Compound & Symmetry & System & Method & Volume [Å³ per atom] & experiment \\
\hline
PdBi & I41/a & - & r2SCAN & 21.5 & PdBi (P63/mmc): volume 22.04 Å³/atom (diffraction) \\
zincochromite (zinc chromite) & - & - & r2SCAN+U & 10.3 & volume 10.32 Å³/atom (298 K, diffraction) \\
Tl3Au4Te3 & #2 & - & PBEsol & 27.7 & - \\
monoclinic rhenium dioxide & #14 & - & r2SCAN & 10.8 & ReO2 (Pbcn): volume 10.41 Å³/atom (diffraction) \\
LiBaSb & #62 & - & PBE & 31.0 & LiBaSb (P63/mmc): volume 31.22 Å³/atom (293 K, diffraction) \\
CoNi3Be4 & #123 & - & r2SCAN & 8.6 & - \\
Y4Bi2Te3 & P-3m1 & - & r2SCAN+rVV10 & 33.3 & - \\
PbTiF6 & #148 & spin-unpolarized & r2SCAN & 13.0 & - \\
PbBeSiO4 & #9 & - & PBE & 12.8 & - \\
NiCoF4 & #109 & - & r2SCAN+U & 11.4 & - \\
Y7Rh3 & P63mc & - & PBE & 26.1 & - \\
NaReH8 & #38 & - & r2SCAN & 8.9 & - \\
Ag17Te2 & #2 & - & r2SCAN+rVV10 & 19.5 & - \\
Mn5AlTe8 & #156 & - & r2SCAN+rVV10 & 26.7 & - \\
Li3CaCd6 & #191 & spin-unpolarized & r2SCAN & 21.9 & - \\
LaGdSc2O6 & Pmc21 & - & PBE & 13.2 & - \\
Ca2NiMnO6 & #146 & - & r2SCAN+U & 11.4 & - \\
KPdF3 & #227 & - & r2SCAN & 16.9 & - \\
Ba2MnPuO6 & #225 & - & r2SCAN+U & 14.7 & - \\
KMg(CO3)(HCO3)·H2O & #14 & - & PBE0 & 12.0 & - \\
Ca2FeTiO6 & P21/c & - & PBE & 10.8 & - \\
CoRu2Be3 & #194 & - & r2SCAN & 9.8 & - \\
pyrochlore Hg2Ni2SF6 & - & - & r2SCAN & 14.0 & - \\
tetrarooseveltite (bismuth arsenate) & - & - & r2SCAN & 12.7 & volume 12.58 Å³/atom (diffraction) \\
3R-tantalum diselenide & - & - & rev-vdW-DF2 & 22.0 & TaSe2 (P63/mmc): volume 21.75 Å³/atom (diffraction) \\
BaMg2In2N4 & #12 & - & r2SCAN & 15.3 & - \\
CrVO2 & #13 & - & r2SCAN+U & 11.9 & - \\
RbPaS3 & C2/m & - & r2SCAN & 30.4 & - \\
AgMgRhBr6 & #43 & - & r2SCAN+rVV10 & 26.3 & - \\
Hg4Bi5 & #166 & - & r2SCAN & 29.2 & - \\
alpha-cesium perrhenate & - & - & r2SCAN & 21.5 & - \\
OsBe5 & #216 & - & r2SCAN & 8.8 & - \\